First-principles data

r2SCAN-L gives W3Mn (space group Cmmm) a calculated band gap of 0.0 eV.

HSE06 predicts that Na2H2SSe (space group Pm) has a calculated band gap of 4.0 eV.

HSE06 predicts that PdSiS3 (space group C2/m) has a calculated band gap of 2.3 eV.

DD-r2SCANH predicts that Sn3H12GaN (space group R3m) has a calculated band gap of 6.4 eV.

HSE06 predicts that KBrCl2 (space group R-3m) (+1.5% shear strain between [1-100] and [0001]) has a calculated band gap of 3.8 eV.

r2SCAN+D3(BJ) gives Ta2RuCu (space group Cmmm) a calculated band gap of 0.0 eV.

HSE06 predicts that MgScInSi (space group Pmmm) (on the lattice of MgScInAl) has a calculated band gap of 0.0 eV.

HSE06 predicts that SrCO3 (space group R3m) (-1% uniaxial strain along [1-100]) has a calculated band gap of 6.3 eV.

rev-vdW-DF2 gives ScIn3AlN5 (space group R3m) a calculated band gap of 0.5 eV.

vdW-DF-cx predicts that CsInS2 (space group C2/c) has a calculated band gap of 2.5 eV.

PBEsol gives Mg2Hg2Se3Te (space group P3m1) a calculated band gap of 0.0 eV.

rVV10 gives As2OS2 (space group Cmc21) a calculated band gap of 1.2 eV.

optB88-vdW predicts that W2Mo2S7Se (space group P3m1) (-0.75% biaxial strain in the (0001) plane) has a calculated band gap of 0.8 eV.

HSE06+D3 predicts that TiF2 (space group R3m) has a calculated band gap of 2.2 eV.

GAM predicts that Y4CuAg3Sn2 (space group Cm) (remark: doubtful: it relaxed to a cell whose proportions differ from the given one's by over 8%) has a calculated band gap of 0.0 eV.

HISS predicts that alpha-Ga2O3 (-3.6% biaxial strain in the (10-10) plane) has a calculated band gap of 6.1 eV. In the lab, unstrained Ga2O3 (α, corundum, R-3c) shows a band gap of 5.1 eV.

DD-r2SCANH+SOC gives CaTiV2O8 (space group I-4m2) a calculated band gap of 3.5 eV.

r²SCAN predicts that VCoSi (space group P-62m) has a calculated band gap of 0.0 eV.

r2SCAN+D3(BJ) gives MgCaO2 (space group R-3m) (-2.4% biaxial strain in the (0001) plane) a calculated band gap of 4.9 eV.

optB88-vdW gives Pd2PtAl3 (space group P4/mmm) a calculated band gap of 0.0 eV.

PBEsol gives Hf2Ge (space group I4/mcm) (-3% biaxial strain in the (001) plane, other dimensions held) a calculated band gap of 0.0 eV. Experimentally, unstrained Hf2Ge (I4/mcm) has a band gap of 0 eV (metallic, no gap).

BEEF-vdW predicts that chalcopyrite CuGaTe2 (space group I-42d) (remark: doubtful: the gap is so narrow that the bands may be crossed or inverted) has a calculated band gap of 0.1 eV. In the lab, CuGaTe2 (I-42d) shows a band gap of 1.23 eV (chalcopyrite).

DD-RSH-CAM+SOC predicts that InGa4P3As2 (space group R3m) (at 1.5 GPa) has a calculated band gap of 1.6 eV.

SOGGA11 gives NbIr (space group P21/m) a calculated band gap of 0.0 eV. Measurements on NbIr (phase not stated) find a band gap of 0 eV (a metal, no gap).

r2SCANh predicts that Ga5PAs4 (space group I-4m2) (on the lattice of In5PAs4) (remark: doubtful: the k-mesh, or the interpolation on it, may be too coarse) has a calculated band gap of 0.2 eV. Experiment gives GaP0.2As0.8 (alloy, F-43m) a band gap of 1.67 eV (polycrystal, 1e+17 carriers per cm³, 300 K, direct, electroreflectance).

PBEsol gives B5N3PAs (space group Imm2) (+4.5% biaxial strain in the (100) plane, other dimensions held) a calculated band gap of 0.0 eV.

WC gives zinc-blende CdS (space group F-43m) (+3% biaxial strain in the (111) plane) a calculated band gap of 0.7 eV. Experimentally, unstrained CdS (sphalerite, F-43m) has a band gap of 2.42 eV (298 K).

HSE06 predicts that MgTiRhAl (space group F-43m) (on the lattice of MgTiRhGa) has a calculated band gap of 1.2 eV.

HSE06 gives Y4Au3Li (space group P4/mmm) (-2.4% biaxial strain in the (001) plane) a calculated band gap of 0.0 eV.

r²SCAN predicts that MgCu2SiTe4 (space group I-42m) has a calculated band gap of 1.0 eV.

PBE0 gives Ge4SSe2Te (space group R3m) a calculated band gap of 1.1 eV.

HSE12 gives Ga3AlN3P (space group P3m1) a calculated band gap of 0.0 eV.